DFT results

r2SCAN predicts that diopside (calcium magnesium metasilicate) has a second-order elastic constant C44 of 82.9 GPa, a second-order elastic constant C55 of 58.9 GPa, a second-order elastic constant C66 of 76.6 GPa, a second-order elastic constant C15 of 20.6 GPa, a second-order elastic constant C25 of 12.5 GPa and a second-order elastic constant C35 of 22.6 GPa.
r2SCAN gives ScHf2TiN4 [P2/m] a second-order elastic constant C46 of 19.8 GPa.
r2SCAN+rVV10 predicts that Gd2NBr3 [P-1] has a second-order elastic constant C44 of 21.1 GPa, a second-order elastic constant C55 of 22.0 GPa, a second-order elastic constant C66 of 12.5 GPa, a second-order elastic constant C14 of -9.3 GPa, a second-order elastic constant C15 of 2.6 GPa and a second-order elastic constant C16 of -0.6 GPa.
r2SCAN predicts that Ti4CuAuN2 [P-6m2] has a second-order elastic constant C11 of 317 GPa, a second-order elastic constant C12 of 113 GPa, a second-order elastic constant C13 of 109 GPa and a second-order elastic constant C33 of 310 GPa.
Experimentally, MoS2 (P63/mmc) has a C11 of 238 GPa, a C13 of 23 GPa, a C33 of 55.19 GPa (Raman interlayer breathing modes) and a C44 of 18.6 GPa. r2SCAN+rVV10 gives 2H-molybdenum disulfide [P63/mmc] a second-order elastic constant C11 of 232 GPa, a second-order elastic constant C12 of 61.0 GPa, a second-order elastic constant C13 of 10.4 GPa, a second-order elastic constant C33 of 48.7 GPa and a second-order elastic constant C44 of 15.4 GPa.
r2SCAN+rVV10 predicts that Mg3Se2S [Cc] has a second-order elastic constant C11 of 84.9 GPa, a second-order elastic constant C12 of 41.6 GPa, a second-order elastic constant C13 of 35.6 GPa, a second-order elastic constant C22 of 84.7 GPa, a second-order elastic constant C23 of 35.8 GPa and a second-order elastic constant C33 of 90.5 GPa.
r2SCAN gives KAu4Sn6 [Fddd] a second-order elastic constant C11 of 95.9 GPa, a second-order elastic constant C12 of 46.8 GPa, a second-order elastic constant C13 of 51.4 GPa, a second-order elastic constant C22 of 100 GPa, a second-order elastic constant C23 of 43.4 GPa and a second-order elastic constant C33 of 92.5 GPa.
r2SCAN predicts that CuWO4 [P-1] has a second-order elastic constant C45 of 8.0 GPa, a second-order elastic constant C46 of 2.8 GPa and a second-order elastic constant C56 of -11.4 GPa.